## monoclinic Ag1 La1 Se1 Te1 (space group P21/c, No. 14)
PBEsol+D3(BJ) results
shear sound speed (polycrystalline): 1.996 km/s
Debye temperature (elastic): 227.4 K

## 3C-SiC (space group F-43m), +1.5% uniaxial strain along [110]
HSE06@PBE results
computed band gap: 2.15 eV
lab value: unstrained SiC (β (cubic, 3C), F-43m): band gap = 2.3 eV

## monoclinic Al2 Ga1 N4 Sc1 (space group Cm, No. 8), -3% axial strain in the [010] direction
PET-MAD-S 1.6 (machine-learned potential) results
strain energy per atom: 9.144 meV per atom
longitudinal stress in uniaxial tension (+) or compression (−): -8.561 GPa

## klockmannite copper(II) selenide (space group P63/mmc, No. 194), (0001)-plane biaxial strain: -2.4%
PET-OMAD-S (machine-learned potential) results
volume per atom: 18.7 Å³/atom
lab value: unstrained CuSe (P63/mmc): volume = 19.31 Å³/atom (diffraction)

## monoclinic As1 Nb1 P1 Ta1 (space group Pc, No. 7), (010)-plane biaxial strain: +1.6%
PBE results
unit-cell parameter a: 4.892 Å
cell length b: 4.792 Å
cell parameter along the c axis: 6.366 Å
theoretical density: 9.155 g/cm³
mean NN distance: 2.573 Å
shortest Ta nearest-neighbour distance: 2.583 Å

## Cu2O (space group Pn-3m), +1.5% uniaxial strain along [111]
GW (G0W0@PBE) results
computed E_g^dir: 1.224 eV
lab value: unstrained Cu2O (Pn-3m): band gap = 2.2 eV (0 K)

## monoclinic Ga1 In1 N2 (space group Cm, No. 8)
LAK results
computed band gap: 1.01 eV
lab value: In0.5Ga0.5N (alloy, wurtzite, P63mc): band gap = 1.75 eV (film, 295 K, optical absorption)

## wurtzite AlN (space group P63mc)
r2SCAN results
stiffness matrix element C33: 387.9 GPa
stiffness matrix element C44: 124.4 GPa
isotropic Poisson ratio (VRH): 0.239
empirical Vickers hardness estimate: 20.24 GPa
longitudinal sound speed in the polycrystalline material: 10.92 km/s
shear sound speed (polycrystalline): 6.395 km/s
lab value: C33 = 389 GPa (wurtzite, 298 K), C44 = 125 GPa (wurtzite, 298 K), Poisson's ratio = 0.237 (ceramic, sintered, 4-6 um grains, 1-2% voids), Vickers hardness = 12 GPa (wurtzite, ceramic, 298 K), longitudinal speed of sound = 10127 m/s (wurtzite), transverse speed of sound = 6.27 km/s (typical polycrystalline ceramic, density 3.23 g/cm3)

## trigonal Al1 Cu2 Ga1 O4 (space group P-3m1, No. 164), (0001)-plane biaxial strain: +1%
PBEsol results
CBM effective mass: 0.54 m_e

## rhombohedral Bi (space group R-3m)
r2SCAN results
remark: doubtful
density of states N(E) averaged over approximately E_F ± 0.2 eV: 0.063 states/eV per atom

## trigonal Mo1 Nb1 S1 Se3 (space group P3m1, No. 156), (0001)-plane biaxial strain: -1.5%
rev-vdW-DF2 results
volume per atom: 20.4 Å³/atom

## inverse spinel magnesium gallate (space group Imma, No. 74)
PBEsol results
remark: doubtful: the differences between the cells may be largely numerical noise or rounding
hole eff. mass (directional harmonic avg.): 0.855 m_e

## rhombohedral lanthanum oxyfluoride (space group R-3m, No. 166)
PBEsol results
remark: without LO-TO splitting
highest-frequency Γ mode without LO–TO splitting: 454 cm⁻¹

## tetragonal TlGaSe2 (thallium gallium diselenide) (space group I4/mcm, No. 140)
HSE06@PBE results
computed E_g^dir: 0.962 eV

## orthorhombic O6 Pb2 Sn1 Ti1 (space group Pmm2, No. 25), (001)-plane biaxial strain: +2.4%
PBEsol results
maximum first-shell O–neighbour separation r_max: 2.120 Å
ε_zz (z normal to the (001) plane): -2.395 %

## hexagonal Ag1 Co1 (space group P-6m2, No. 187), (11-20)-plane biaxial strain: -3%
MACE-MPA-0 (machine-learned potential) results
strain energy per atom: 14.88 meV per atom
mean in-plane normal stress in the tension-positive convention: -5.165 GPa